Computed values

WCr$_{7}$ (No. 10) was studied in GGA-PBEsol, where its mean density of states in a window of roughly ±0.2 eV centred on E$_{F}$ equals 0.719 states/eV per atom.
Within PW91, NbMoN$_{2}$ (No. 164) (uniaxially strained by -2% along [0001]) is found to have a mean density of states in a window of roughly ±0.2 eV centred on E$_{F}$ of 0.381 states/eV per atom.
Within r2SCAN+D3(BJ), CuSn$_{3}$O$_{4}$ (No. 99) (+1.6% biaxial strain parallel to (001)) is found to have a mean density of states in a window of roughly ±0.2 eV centred on E$_{F}$ of 0.207 states/eV per atom, a ΔE vs. the undeformed cell of 5.398 meV atom⁻¹ and a mean in-plane stress σ$_{∥}$ (positive = tensile) of 3.348 GPa.
Within rSCAN, Pt (platinum) (at a pressure of 10 GPa) is found to have a mean density of states in a window of roughly ±0.2 eV centred on E$_{F}$ of 1.684 states/eV per atom and an avg. Fermi velocity v$_{F}$ of 4.396 10⁵ m/s.
Within GGA-PBE, TaN (tantalum nitride) (No. 187) (lattice fixed to that of MoN) is found to have a mean density of states in a window of roughly ±0.2 eV centred on E$_{F}$ of 0.033 states/eV per atom.
Within GGA-PBE, InBiGe$_{2}$P$_{4}$ (No. 82) is found to have a mean density of states in a window of roughly ±0.2 eV centred on E$_{F}$ of 0.404 states/eV per atom.
Within WC, Ca2P (R-3m) is found to have a mean density of states in a window of roughly ±0.2 eV centred on E$_{F}$ of 0.625 states/eV per atom and an avg. Fermi velocity v$_{F}$ of 2.907 10⁵ m/s.
Within GGA-PBE, Sr$_{2}$BiVO$_{6}$ (No. 123) (remark: not the ground state) is found to have a mean density of states in a window of roughly ±0.2 eV centred on E$_{F}$ of 0.166 states/eV per atom, a spin polarisation of the electronic states near the Fermi level of 64.33 % and a maximum site-projected spin moment of 0.959 Bohr magnetons.
Within GGA-PBE, NbNi$_{3}$ (No. 139) (lattice fixed to that of VNi$_{3}$) is found to have a mean density of states in a window of roughly ±0.2 eV centred on E$_{F}$ of 0.391 states/eV per atom, an avg. Fermi velocity v$_{F}$ of 4.274 10⁵ m/s, a maximum site-projected spin moment of 0.000 Bohr magnetons, an isotropically averaged Drude plasma energy of 4.399 eV, an in-plane Drude plasma frequency of 4.779 eV and a ħω_p,c of 3.519 eV.
Within AM05, delta′-niobium nitride is found to have a mean density of states in a window of roughly ±0.2 eV centred on E$_{F}$ of 0.202 states/eV per atom and an avg. Fermi velocity v$_{F}$ of 4.788 10⁵ m/s.
L10 CoPt (No. 123) was studied in GGA-PBE, where its mean density of states in a window of roughly ±0.2 eV centred on E$_{F}$ equals 1.179 states/eV per atom, its avg. Fermi velocity v$_{F}$ equals 3.609 10⁵ m/s, its spin polarisation of the electronic states near the Fermi level equals -67.08 % and its maximum site-projected spin moment equals 1.917 Bohr magnetons. Measurements on it find an ordered moment of 1.7 μB (for Co, on a powder).
CuInTe$_{2}$ (copper indium telluride) (No. 12) was studied in LAK, where its mean density of states in a window of roughly ±0.2 eV centred on E$_{F}$ equals 0.608 states/eV per atom and its avg. Fermi velocity v$_{F}$ equals 5.557 10⁵ m/s.
SrCa (P4/mmm) was studied in GGA-PBEsol, where its mean density of states in a window of roughly ±0.2 eV centred on E$_{F}$ equals 1.232 states/eV per atom and its avg. Fermi velocity v$_{F}$ equals 2.773 10⁵ m/s.
HfPtS$_{2}$Te$_{2}$ (No. 6) (+1% biaxial strain parallel to (001)) was studied in r2SCAN+rVV10 (remark: doubtful), where its mean density of states in a window of roughly ±0.2 eV centred on E$_{F}$ equals 0.090 states/eV per atom.
Cd3SeTe2 (P-3m1) was studied in r²SCAN, where its mean density of states in a window of roughly ±0.2 eV centred on E$_{F}$ equals 0.281 states/eV per atom.
eta2-AlCu (C2/m) (+1.6% uniaxial strain along [100], other dimensions held) was studied in GGA-PBEsol, where its mean density of states in a window of roughly ±0.2 eV centred on E$_{F}$ equals 0.207 states/eV per atom, its ΔE vs. the undeformed cell equals 2.140 meV atom⁻¹ and its tension-positive uniaxial stress equals 3.055 GPa.